SnGeS2Se2, atomically thin sheet
functional: PW91
remark: doubtful
electron affinity: 5.38 eV

AgIn intermetallic (P4/mmm)
functional: GGA-PBEsol
volume: 19.8 Å³ per atom

Cd4SSeTe2 (P3m1), P3m1 chemical order, 30% hetero-pairs
functional: Stillinger-Weber (force field)
elastic constant C44: 23.81 GPa
highest zone-centre vibration of the computed cell: 342.4 cm⁻¹
energy relative to the P3m1 order with 20% unlike pairs: -0.019 meV/atom
Poisson's ratio (Hill average): 0.277
longitudinal speed of sound in a polycrystal: 3.803 km/s
transverse speed of sound in a polycrystal: 2.111 km/s

ZnK4AsP (R3m), +3% uniaxial deformation along [11-20]
functional: r²SCAN
lattice constant a: 5.692 Å
lattice constant c: 26.39 Å
density: 2.164 g/cm³
mean distance to the nearest neighbour: 2.854 Å
shortest distance from Zn to its first shell of neighbours: 2.192 Å
longest distance from Zn to its first shell of neighbours: 2.289 Å

yttrium aluminum nitride (YAl3N4) (P3m1), in the ScAl3N4 lattice
functional: r²SCAN
remark: doubtful
electron effective mass: 0.39 electron masses

indium monoselenide (I4/mcm), uniaxially strained by -3% along [001], zero transverse strain
functional: r²SCAN
energy relative to the unstrained cell: 6.275 meV/atom
uniaxial stress, positive in tension: -2.369 GPa

germania (Pnma)
functional: GGA-PBE
static dielectric constant: 11.3
experiment: GeO2 (P42/mnm): static permittivity = 14.5 (single crystal, in the basal plane, infrared reflectance)

MnRuO3 (R3c), -1% biaxial strain in the (0001) plane
functional: RPBE
magnetic moment: 0.60 μB per atom